Computed values

compound	symmetry	case	theory	remark	result	measured
half-Heusler NiSbSc	-	under biaxial strain of +1.5% in the (001) plane	PBEsol	-	volume 18.7 Å³ per atom	-
ScInN2	I-42d	-	LDA	-	hole mass (harmonic mean over directions) 1.644 m_e	-
LaZn3	Pm-3m	-	rev-vdW-DF2	-	density of states within about 0.2 eV of the Fermi level 0.994 states/eV per atom	-
GeSSeSn	R3m	under biaxial strain of +3% in the (0001) plane	optB88-vdW	-	volume 25.1 Å³ per atom	-
diamond-cubic germanium	-	4 GPa	LDA	-	volume 21.6 Å³ per atom	Ge (Fd-3m) at ambient pressure: volume 22.64 Å³/atom (298 K, diffraction)
CaSb2Zn2	P-3m1	1.5 GPa	r²SCAN	-	volume 24.8 Å³ per atom	CaSb2Zn2 (P-3m1) at ambient pressure: volume 25.50 Å³/atom (diffraction)
delafossite cuprous aluminate	R-3m	-	LDA	-	calculated band gap 2.14 eV	-
Au5Sn	F-43m	-	r²SCAN	-	volume 19.7 Å³ per atom	Au5Sn (R32): volume 17.88 Å³/atom (diffraction)
AuScSn	P63/mmc	-	MACE-MPA-0 (machine-learned potential)	-	bulk modulus 98 GPa	-
CuRuTa2	I4/mmm	-	BLYP	-	calculated band gap 0.00 eV	-
NaCl-type scandium antimonide	-	under biaxial strain of -0.5% in the (110) plane	MACE-MPA-0 (machine-learned potential)	without LO-TO splitting	highest zone-center phonon frequency 202 cm⁻¹	-
F8HgPb3	Pm-3m	-	PBEsol	-	density 8.293 g/cm³; mean distance to the nearest neighbour 2.466 Å; lattice constant a 5.800 Å; mean distance from Pb to its 8 nearest neighbours 2.535 Å; mean distance from Hg to its 8 nearest neighbours 2.443 Å	-
magnesium germanium arsenide (MgGeAs2)	P3m1	-	AM05	-	formation energy -0.10 eV per atom	-
BaSb2Sn2	P-3m1	-	PBEsol	-	formation energy -0.37 eV per atom	-
AlB2N2P	I-4m2	-	HSE06@PBE	-	calculated smallest direct gap 2.172 eV	-
Be3CdTe4	P-43m	-	HSE06@PBE	-	calculated band gap 2.55 eV	-
diamond cubic tin	-	-	PBE	without LO-TO splitting	highest zone-center phonon frequency 174 cm⁻¹	Sn (alpha (diamond cubic), Fd-3m): highest zone-centre phonon 196.7 cm⁻¹ (film, 300 K, Raman mapping)
CsF3Hg	Pm-3m	with the lattice vectors of CsCdF3	LDA+SOC	-	mean electron effective mass 0.32 electron masses	-
rock-salt lead(II) telluride	Fm-3m	under biaxial strain of +1.5% in the (001) plane	PBE	-	calculated band gap 0.84 eV	unstrained PbTe (Fm-3m): band gap 0.3 eV (298 K)
Li5NaS3	Imm2	-	PBEsol	-	formation energy -1.28 eV per atom	-
Al3Co	P4/mmm	-	WC	-	density of states within about 0.2 eV of the Fermi level 0.451 states/eV per atom; mean Fermi velocity 5.751 10⁵ m/s	-
FeSi-type AlPt	-	-	PBEsol	-	bulk modulus 204 GPa	-
ordered Ge0.5Si0.5C	R3m	under biaxial strain of +1.6% in the (0001) plane	GFN1-xTB (tight binding)	-	volume 12.5 Å³ per atom	-
CGe2Si	P-4m2	under biaxial strain of +3% in the (001) plane	PET-OMat-S (machine-learned potential)	-	volume 17.4 Å³ per atom	-
TiMoN	R3m	-	r²SCAN	without LO-TO splitting	highest zone-center phonon frequency 580 cm⁻¹	-
Al2CuTi	P4/mmm	-	PET-MAD-S 1.6 (machine-learned potential)	-	volume 14.4 Å³ per atom	-
MoN4NbTi2	Cmmm	-	PBEsol	-	lowest optical phonon at the zone centre (negative if imaginary) -142.1 cm⁻¹	-
wurtzite BP	P63mc	at 1.5 GPa	r2SCAN+rVV10	-	volume 11.5 Å³ per atom	BP (F-43m) at ambient pressure: volume 11.68 Å³/atom (diffraction)
Al2Mo3Ti3	R32	-	r²SCAN	-	density of states within about 0.2 eV of the Fermi level 1.059 states/eV per atom; shear modulus (Hill average) 62.60 GPa; Young's modulus (Hill average) 167.1 GPa; elastic constant C11 247.6 GPa; elastic constant C12 131.9 GPa; elastic constant C13 122.3 GPa	-
cristobalite-like boron phosphate	-	-	GLLB-SC	doubtful	hole mass (harmonic mean over directions) 2.827 m_e	-
cubic indium(III) phosphide	F-43m	-0.5% uniaxial strain parallel to [111]	Vashishta (force field)	-	energy relative to the unstrained cell 0.187 meV/atom; uniaxial stress, positive in tension -0.472 GPa	-
Pb2S2SeSn	I4/mmm	-	r²SCAN	-	volume 26.9 Å³ per atom	-